First-principles data

| formula | symmetry | system | theory | remark | result | measured |
|---|---|---|---|---|---|---|
| tetragonal Ca2GaNbO6 | No. 87 | - | mBJ | doubtful | hole mass (harmonic mean over directions) 2.314 m_e | - |
| hexagonal Nb2Cu3Ir | No. 194 | - | MACE-MPA-0 (machine-learned potential) | - | shear modulus (Hill average) 55.11 GPa; Young's modulus (Hill average) 151.2 GPa; elastic constant C11 275.3 GPa; elastic constant C12 174.6 GPa; elastic constant C13 149.2 GPa; elastic constant C33 281.6 GPa | - |
| trigonal BScN2 | No. 164 | - | DFT-HSE06 | - | calculated band gap 1.1 eV | - |
| tetragonal Sc5Ir4Ga | No. 123 | - | DFT-PBEsol | - | volume 17 Å³ per atom | - |
| monoclinic NiAgMn3 | No. 8 | - | DFT (LDA) | - | net magnetic moment 2.1 μB per atom | - |
| cubic Ga4As3N | No. 221 | - | RPA@r2SCAN | - | formation energy 0.3 eV per atom | - |
| rhombohedral TiWS3Se | No. 160 | - | DFT (LDA) | - | density of states within about 0.2 eV of the Fermi level 0.371 states/eV per atom | - |
| orthorhombic V5Co | No. 65 | +1.5% biaxial strain in the (001) plane, other dimensions held | MEAM (force field) | - | energy relative to the unstrained cell 6.374 meV/atom; mean in-plane stress, positive in tension 5.006 GPa | - |
| monoclinic MgCd2Hg2Te5 | No. 12 | - | DFT-PBEsol | - | formation energy -0.3 eV per atom | - |
| tetragonal Ce2FeNiN | No. 123 | - | DFT-HSE06 | - | calculated band gap 0.0 eV | - |
| orthorhombic Hf2TiVO8 | No. 44 | - | DFT-HSE06 | - | calculated band gap 2.3 eV | - |
| orthorhombic C2N2O3 | No. 62 | - | HSE06+D3(BJ) | - | lowest optical phonon at the zone centre (negative if imaginary) 24.79 cm⁻¹ | - |
| trigonal Cs2YScSe4 | No. 164 | +1.2% biaxial strain in the (11-20) plane | DFT-r2SCAN | - | energy relative to the unstrained cell 2.095 meV/atom; mean in-plane stress, positive in tension 0.958 GPa | - |
| rhombohedral Nb6Mo | No. 148 | - | PET-OMAD-S (machine-learned potential) | - | lowest optical phonon at the zone centre (negative if imaginary) 111.3 cm⁻¹ | - |
| trigonal RuCu3Al6 | No. 156 | - | WC | - | density of states within about 0.2 eV of the Fermi level 0.203 states/eV per atom | - |
| tetragonal Rb2SeCl4Br2 | No. 139 | - | DFT-r2SCAN | - | mean electron effective mass 0.50 electron masses | - |
| trigonal Sn2Mg2SeTe3 | No. 156 | - | rev-vdW-DF2 | - | volume 36 Å³ per atom | - |
| C6H4ClNO2 | P-1 | at 1.5 GPa | HSE06+D3 | - | volume 10 Å³ per atom | C6H4ClNO2 (P-1) at ambient pressure: volume 11.04 Å³/atom (90 K, diffraction) |
| Pb7S2Se2Te3 | C2/m | - | DFT-PBEsol | - | formation energy -0.5 eV per atom | - |
| cubic LiVIrAl | No. 216 | - | optB86b-vdW | - | bulk modulus 171 GPa | - |
| orthorhombic Cd6MgZnS6Se2 | No. 42 | +3.6% biaxial strain in the (010) plane | DFT-PBEsol | - | volume 25 Å³ per atom | - |
| tetragonal MoB | No. 141 | +2% uniaxial strain along [001] | PET-OMat-S (machine-learned potential) | - | volume 10 Å³ per atom | unstrained MoB (I41/amd): volume 10.23 Å³/atom (diffraction) |
| tetragonal Mn8Ge | No. 139 | +0.8% biaxial strain in the (001) plane | PET-OMat-S (machine-learned potential) | - | volume 11 Å³ per atom | - |
| tetragonal Pd5Hg | No. 123 | - | r2SCAN+rVV10 | doubtful | density of states within about 0.2 eV of the Fermi level 1.212 states/eV per atom | - |